Computed values

## CuAl5S8 (F-43m)
PBE0 results
theoretical energy gap: 3.2 eV

## orthorhombic PbZrO3 (Amm2, orthorhombic)
PBE results
theoretical energy gap: 2.6 eV

## Cu2InGaO4 (P2/m)
r²SCAN+rVV10 results
theoretical energy gap: 0.9 eV

## wurtzite AlAs (P63mc, hexagonal), +1.5% shear strain between [0001] and [11-20]
PBEsol results
remark: doubtful: the k-points may have missed a band edge, or a crossing of bands
theoretical energy gap: 1.6 eV
experimental value: unstrained AlAs (F-43m): band gap 2.16 eV

## anatase-type SnO2
revPBE+D3(BJ) results
theoretical energy gap: 1.5 eV
experimental value: SnO2 (P42/mnm): band gap 3.5 eV (approximate)

## Ta2O5 (Pbam)
HSE06@PBE results
theoretical energy gap: 4.9 eV
experimental value: Ta2O5 (phase not stated): band gap 3.9 eV

## WTi3Si3Ge (Pm), -1.2% biaxial strain in the (001) plane
RPBE+SOC results
theoretical energy gap: 0.0 eV

## orthorhombic Ga4N3As (Pmm2, orthorhombic), +2.25% shear strain between [010] and [100]
LDA results
theoretical energy gap: 0.0 eV

## hexagonal VNbC2 (P-6m2, hexagonal), on the lattice of TaNbC2
rSCAN results
theoretical energy gap: 0.0 eV

## tetragonal SrAuSi3 (I4mm, tetragonal)
PBE+SOC results
theoretical energy gap: 0.0 eV
experimental value: band gap 0 eV (BaNiSn3 type, a metal, no gap)

## trigonal GaAlN2 (P3m1, trigonal)
HSE06@PBE results
theoretical energy gap: 4.2 eV

## matlockite PbFCl
r2SCAN results
theoretical energy gap: 3.9 eV
experimental value: band gap 5.2 eV (single crystal, reflection spectroscopy)

## rhombohedral GeS (R3m, rhombohedral)
GW (G0W0 from PBE) results
remark: doubtful: the step to a band edge, which was taken from another method's bands, may not hold here
theoretical energy gap: 0.2 eV
experimental value: GeS (orthorhombic): band gap 1.6 eV (indirect)

## BaSb2O6 (P-31m), +2.4% biaxial strain in the (0001) plane
PBE0 results
theoretical energy gap: 4.7 eV

## α-LiAlO2 (R-3m, rhombohedral)
PBEsol results
theoretical energy gap: 6.4 eV

## L10 MnGa (P4/mmm, tetragonal), +0.5% biaxial strain in the (001) plane
PBEsol results
theoretical energy gap: 0.0 eV

## tetragonal Mg5Cd3S8 (P-42m, tetragonal)
HSE06 results
theoretical energy gap: 3.5 eV

## tetragonal Fe2IrNi5 (I4/mmm, tetragonal), at 4 GPa
PBE+rVV10L results
theoretical energy gap: 0.0 eV

## monoclinic BaSrTi2O6 (Pm, monoclinic), -3% uniaxial strain along [100]
LDA+U results
theoretical energy gap: 2.1 eV
experimental value: Ba0.5Sr0.5TiO3 (alloy, Pm-3m): optical gap 3.96 eV (film)

## trigonal LuMn2Sb2 (P-3m1, trigonal)
PBE results
theoretical energy gap: 0.0 eV

## trigonal BiI3 (P-3, trigonal), +3.6% biaxial strain in the (0001) plane, other dimensions held
HSE06@PBE results
theoretical energy gap: 3.1 eV
experimental value: BiI3 (R-3): optical gap 2.06 eV (the lowest bright exciton, at 50 K, by optical reflectance, on a single crystal)

## t-HfO2, +2.4% uniaxial strain along [001]
HSE06@PBE results
theoretical energy gap: 6.5 eV
experimental value: unstrained HfO2 (phase not stated): band gap 5.68 eV

## cubic SrCaSn2O6 (Fm-3m, cubic)
r2SCAN results
theoretical energy gap: 2.3 eV

## Sn2S2SeTe (P3m1), +1% biaxial strain in the (0001) plane
LDA results
theoretical energy gap: 0.0 eV

## WVSn2S8 (C2/m)
r2SCAN results
theoretical energy gap: 0.0 eV

## CdSnPSb (R3m), on the lattice of CdGePSb
PBEsol results
theoretical energy gap: 0.0 eV

## monoclinic In3AlN4 (Pm, monoclinic)
GW (G0W0 from PBEsol) results
theoretical energy gap: 0.9 eV

## K6ZnSe4 (P63mc), +1.5% biaxial strain in the (0001) plane
HSE06@PBE results
theoretical energy gap: 2.4 eV

## orthorhombic WMoO6 (Cmm2, orthorhombic), +3% uniaxial strain along [001]
r2SCAN results
theoretical energy gap: 1.2 eV

## bismoclite (BiOCl)
RPBE+D3 results
theoretical energy gap: 2.6 eV
experimental value: optical gap 3.36 eV (at an unstated temperature, by diffuse reflectance, on a powder of 21 nm crystallites)

## ZrMoSe4, sheet, +2% uniaxial strain in its plane, at right angles to a shortest lattice vector, other dimensions held
GFN1-xTB (tight binding) results
remark: doubtful: the gap is so narrow that the bands may be crossed or inverted
theoretical energy gap: 0.1 eV

## hexagonal AgAl (P63/mmc, hexagonal)
WC results
theoretical energy gap: 0.0 eV